Calculated properties

Task: estimate the HSE result for tetragonal PbTiO₃ [P4mm] (5 GPa).
Answer: computed band-gap energy 2.75 eV

Task: estimate the GW (G₀W₀@PBE) result for rock-salt SrO.
Answer: computed band-gap energy 4.93 eV
As measured, SrO (Fm-3m) has a band gap of 5.7 eV.

Q: What does PBE0 give for zinc-blende CdS ((111) biaxial strain, ε = +1%)?
A: The computed band-gap energy is 2.78 eV.
Experiment gives unstrained CdS (sphalerite, F-43m) a band gap of 2.42 eV (298 K).

Q: What does WC give for CsO [Immm] ((001) in-plane biaxial strain of +2.4%, no out-of-plane cell relaxation)?
A: The computed band-gap energy is 1.67 eV.

Q: What does GGA-PBEsol give for AgCu₂Sb [P-6m2] (lattice parameters set to InCu₂Sb values)?
A: The computed band-gap energy is 0.00 eV.

Q: What does GW (G₀W₀@PBEsol) give for wurtzite ZnS [P63mc]?
A: The computed band-gap energy is 3.42 eV.
As measured, it has a band gap of 3.91 eV (2H, 2 K, gap at Gamma).

Q: What does r²SCAN give for ordered AlAs₀.₅P₀.₅ [P3m1]?
A: The computed band-gap energy is 2.06 eV.

Task: estimate the HSE06@PBE result for 2H-SnS₂ (remark: doubtful: the step to a band edge, which was taken from another method's bands, may not hold here).
Answer: computed band-gap energy 2.03 eV
Measurements on it find a band gap of 2.48 eV (2H polytype, hexagonal layered, single crystal, 0 K, FTIR optical absorption).